When trigonal La3In2Al (P-3m1) is calculated with HSE, the calculated band gap is 0.0 eV. We ran HISS on tetragonal YV2Ga2 (I4/mmm) (at p = 10 GPa) and found that its calculated band gap is 0.0 eV. We ran DFT-LDA on monoclinic In2Al4N5As (Cm) and found that its calculated band gap is 0.0 eV. When half-Heusler ScRhTe is calculated with r²SCAN, the calculated band gap is 0.8 eV. When monoclinic Na2Li4AcScP4 (C2/m) is calculated with r²SCAN+rVV10, the calculated band gap is 0.8 eV. We ran r²SCAN on NaCl-type barium oxide (-0.5% biaxial strain parallel to (110)) and found that its calculated band gap is 2.3 eV. As measured, unstrained BaO (Fm-3m) has a band gap of 4.2 eV (single crystal). When tetragonal IrRh2Ga3 (P4/mmm) is calculated with HSE, the calculated band gap is 0.0 eV. We ran HSE on rhombohedral ScInN2 (R-3m) (+1.5% (0001) biaxial strain, out-of-plane dimension fixed) and found that its calculated band gap is 2.2 eV. We ran HISS on tetragonal NaBaAgGeSe4 (I-4) (fixed NaBaAgSnSe4 cell) and found that its calculated band gap is 2.3 eV. When monoclinic Cd6SeS3Te2 (C2) (under +2.4% shear between [100] and [010]) is calculated with CAM-B3LYP, the calculated band gap is 4.1 eV. When trigonal Li2SrPbBi2 (P-3m1) is calculated with HSE, the calculated band gap is 0.3 eV. We ran HISS+SOC on HfPt3S8 (P-3m1) (+3% biaxial strain in the (0001) plane) and found that its calculated band gap is 1.2 eV. We ran HSE on monoclinic W3TaN4 (Pm) and found that its calculated band gap is 0.0 eV. We ran HSE06+D3 on CaMgVI6 (P312) and found that its calculated band gap is 4.0 eV. When orthorhombic HfSn2 (Cmcm) is calculated with HISS, the calculated band gap is 0.0 eV. When Fr2PtH2 (I4/mmm) is calculated with r²SCANh, the calculated band gap is 2.1 eV. When Au2HgPbTe4 (I-42m) is calculated with vdW-DF, the calculated band gap is 0.0 eV. When cubic MgHfF6 (Fm-3m) is calculated with r²SCAN0, the calculated band gap is 11.0 eV. When AuIn2 (R-3m) is calculated with HSE, the calculated band gap is 0.0 eV. When AuIn2 (Fm-3m) is measured, the band gap is 0 eV (a metal, no gap). We ran DFT-LDA on TaZr2Se6 (P-3m1) and found that its calculated band gap is 0.0 eV. When cubic Mg3GaO (Pm-3m) is calculated with HSE, the calculated band gap is 0.0 eV. We ran WC on Mo2RuCu (Fm-3m) and found that its calculated band gap is 0.0 eV. When trigonal LaAuMgSb2 (P3m1) is calculated with HSE, the calculated band gap is 0.3 eV. When monoclinic YSc2Rh3Ni6 (C2/m) is calculated with r²SCAN, the calculated band gap is 0.0 eV.